First-principles data

NbIr3 [Pm-3m, #221], Ag atom occupying a Nb lattice site (AgNb), 12.5% Ag doping by r2SCAN -> density of states within about 0.4 eV of the Fermi level 0.549 states/eV per atom
YTaO4 [Pmn21], (100) surface, 5.3 Å film by PBEsol -> computed smallest direct gap 3.206 eV; vs expt.: bulk YTaO4 (C2/c): band gap = 5.0 eV (transmittance)
α-germanium monotelluride [R3m, #160], Pb atom occupying a Ge lattice site (PbGe), site fraction 1/27 by r2SCAN (remark: doubtful: the k-mesh, or the interpolation on it, may be too coarse) -> lattice constant c 11.25 Å, mean distance from the doped site to its 6 nearest neighbours 3.209 Å
Ti2FeCoSb2 [I-42d, #122], neutral vacancy on the Ti sublattice (VTi), 24-atom cell, chemical potentials of the pure elements by r2SCAN (remark: doubtful) -> defect formation energy 2.8 eV
YAgOSe [R-3m, #166], (11-20) facet, thickness t = 9.9 Å by HSE06 -> computed smallest direct gap 1.910 eV
Ti4V2C3N3 [P3m1, #156], neutral antisite C on the N sublattice (C_N) (site 3 of 3), 48-atom cell, chemical potentials of the pure elements by PET-OMat-S (machine-learned potential) -> defect formation energy 1.4 eV
HNiOCl [R3m, #160], (0 1 0) facet, thickness t = 9.7 Å by r2SCAN -> electron affinity 4.9 eV
Ca5Ag [P4/mmm, #123], (1 1 0) facet, thickness t = 5.3 Å by HSE06 -> computed band gap 0.0 eV
MgNi5Te6 [P-31m, #162] by r2SCAN -> bulk modulus 88 GPa
Ca4HfNb3N8 [R-3m, #166], neutral antisite Nb on the Ca sublattice (NbCa) (site 1 of 2), 32-atom simulation cell by r2SCAN -> mean outward shift of the defect site's first shell of neighbours -0.100 Å, largest shift of a host atom 0.111 Å
Sc4GeTe3 [Cmmm, #65], I atom occupying a Te lattice site (ITe) (site 2 of 2), site fraction 1/12 by PBEsol -> density of states within about 0.4 eV of the Fermi level 0.506 states/eV per atom
MgCdSSe [P4/mmm] by PBEsol -> energy of formation -0.9 eV/atom
BeAg2SiSe4 [I-4, #82] by HSE06 -> energy of formation -0.5 eV/atom
Ti3Ni [Cmcm, #63] by HSE12s -> computed band gap 0.0 eV
ordered Rb0.5Li0.5Cl [Cmcm, #63], (1 0 0) facet, thickness t = 8.2 Å by HSE06 -> computed smallest direct gap 5.885 eV
PdAu2Sn2 [C2/c, #15], (0 0 1) facet, thickness t = 13.1 Å by r2SCAN -> surface energy 0.8 J/m2